First-principles data

Experiment gives NaSi (C2/c) a volume of 24.23 Å³/atom (293 K, diffraction). With vdW-DF-cx, we obtain for NaSi in Pm-3m a mean atomic volume of 20.6 Å3/atom.